Simulation summary

With r²SCAN, we obtain for tetragonal CdSc2CSn [No. 123] a volume of 18.8 Å³ per atom.
With r2SCAN+rVV10, we obtain for tetragonal Mn3Co4Si [No. 139] a volume of 11.1 Å³ per atom.
Calculations on monoclinic Hf3Ta4N7 [No. 12] with r2SCAN+SOC yield a volume of 11.1 Å³ per atom.
With WC, we obtain for hexagonal ordered Li3As0.5P0.5 [No. 187] a volume of 15.6 Å³ per atom.
Calculations on Sr2CaHf3O9 [Pm] with PBEsol yield a volume of 13.2 Å³ per atom.
With r²SCAN, we obtain for monoclinic ordered Si0.75Ge0.25C [No. 8] (Cm-ordered, unlike-pair fraction 42%) a volume of 10.7 Å³ per atom.
With PBEsol, we obtain for monoclinic KNaMnCl6 [No. 5] (parallel magnetic moments) a volume of 27.9 Å³ per atom.
Calculations on h-BN-type zinc monoxide [No. 194] with PET-MAD-S 1.6 (machine-learned potential) yield a volume of 11.3 Å³ per atom. Experiment gives ZnO (P63mc) a volume of 11.90 Å³/atom (293 K, diffraction).
With r²SCAN, we obtain for monoclinic Ba3Sr2ZnO6 [No. 5] a volume of 18.3 Å³ per atom.
Calculations on cubic perovskite strontium zirconium trioxide with PBEsol yield a volume of 14.1 Å³ per atom. In experiments on SrZrO3 (Pnma), the volume is 13.79 Å³/atom (diffraction).
With vdW-DF-cx, we obtain for rhombohedral CdMg3S2Te2 [No. 160] a volume of 28.4 Å³ per atom.
Calculations on trigonal PdNi4Cu4In3 [No. 156] with HSE06 yield a volume of 13.8 Å³ per atom.
Calculations on trigonal ordered Hf0.5Ti2.5C2 [No. 156] with HSE06 yield a volume of 12.6 Å³ per atom.
With r2SCAN+D4, we obtain for monoclinic C5H12N2S [No. 14] (0.5 GPa) a volume of 8.5 Å³ per atom. Experimentally, C5H12N2S (P21/c) at ambient pressure has a volume of 9.82 Å³/atom (293 K, diffraction).
Calculations on orthorhombic Y5ScGa2O2 [No. 38] with PBEsol yield a volume of 19.7 Å³ per atom.
With r2SCAN+rVV10, we obtain for monoclinic V2OH2F2 [No. 15] a volume of 10.7 Å³ per atom.
Calculations on orthorhombic NbNi2Al8 [No. 71] (+4.5% (100) biaxial strain) with PBEsol yield a volume of 15.5 Å³ per atom.
Calculations on tetragonal GdMnRuGe2 [No. 119] (+3% (001) biaxial strain) with PET-OMat-S (machine-learned potential) yield a volume of 18.2 Å³ per atom.
Calculations on tetragonal Ca3HfSnO7 [No. 107] with PBEsol yield a volume of 13.6 Å³ per atom.
Calculations on trigonal MgHg5S2Te4 [No. 156] (+2.4% (0001) biaxial strain) with LDA yield a volume of 31.1 Å³ per atom.
Calculations on FeB-type MnB [Pnma] with PET-OMat-S (machine-learned potential) yield a volume of 8.4 Å³ per atom. When MnB (Pnma) is measured, the volume is 8.59 Å³/atom (300 K, diffraction).
With SG4, we obtain for orthorhombic TiVNi8 [No. 47] a volume of 11.0 Å³ per atom.
With PBEsol, we obtain for orthorhombic MnPt7 [No. 65] (-0.75% (001) biaxial strain) a volume of 14.7 Å³ per atom.
Calculations on orthorhombic Ag4Cl2IBr [No. 39] with r²SCAN yield a volume of 29.5 Å³ per atom.